First-principles data

When tellurium dioxide (TeO2) in P43212, No. 96 is calculated with DFT-PBEsol, the energy relative to the P212121 structure is -8.88 meV/atom. When YSc2GaN4 in P2/m, No. 10 is calculated with DFT-PBEsol, the mean electron mass is 0.21 m_e. We ran DFT-PBE on Na2Hg in I4/mcm, No. 140 (remark: without LO-TO splitting) and found that its top optical phonon is 142 cm-1. When BiSbSeTe2 in Imm2, No. 44 is calculated with PBEsol+D3, the density of states within about 0.2 eV of the Fermi level is 0.648 states/eV per atom. When Zr2Al3C4 in P63/mmc, No. 194 is calculated with DFT-PBEsol, the volume is 11.8 Å³/atom. We ran DFT-PBE on ordered Sc0.25Al0.75N in Cm, No. 8 (biaxially strained by +2% in the (100) plane) and found that its mean electron mass is 0.30 m_e. We ran MACE-MPA-0 (machine-learned potential) on Ba2TiRuO6 in Fm-3m, No. 225 (remark: without LO-TO splitting) and found that its top optical phonon is 691 cm-1. As measured, unstrained SiC (F-43m) has a volume of 10.35 Å³/atom (diffraction). We ran Tersoff (force field) on 3C-silicon carbide (biaxially strained by +0.5% in the (001) plane) and found that its volume is 10.2 Å³/atom. When LaTi2SbO6 in Cm, No. 8 is calculated with DFT-PBE (remark: doubtful: it includes the strain energy of another functional's geometry), the energy of formation is -2.65 eV/atom. When Co3Al2GeO8 in Imm2, No. 44 is calculated with rigid-ion Morse (force field), the volume is 9.8 Å³/atom. When CrTiZrN3 in Imm2, No. 44 is calculated with DFT-PBEsol, the net moment is 0.36 μB/atom. When ZrWB4 in P-6m2, No. 187 (+1.8% [1-100]/[0001] shear strain) is calculated with DFT-PBE, the computed band gap is 0.00 eV. When ScBa2NbO6 in P4/mmm, No. 123 is calculated with DFT-PBEsol, the lattice constant a is 4.099 Å, the lattice constant c is 8.273 Å, the density is 6.075 g/cm³ and the mean distance to the nearest neighbour is 2.167 Å. We ran hybrid DFT (HSE06) on ordered MoSe0.5Te1.5 in P3m1, No. 156 and found that its computed smallest direct gap is 1.210 eV. When TiSn3S7Se in P3m1, No. 156 (under uniaxial strain of -1.6% in the [1-100] direction) is calculated with PBE+D3(BJ), the energy relative to the unstrained cell is 2.002 meV/atom and the uniaxial stress, positive in tension is -1.756 GPa. When ordered Cs0.5Rb0.5LuSe2 in P-1, No. 2 (P-1 ordering) is calculated with PBE+D3(BJ) (remark: doubtful), the mean electron mass is 0.47 m_e.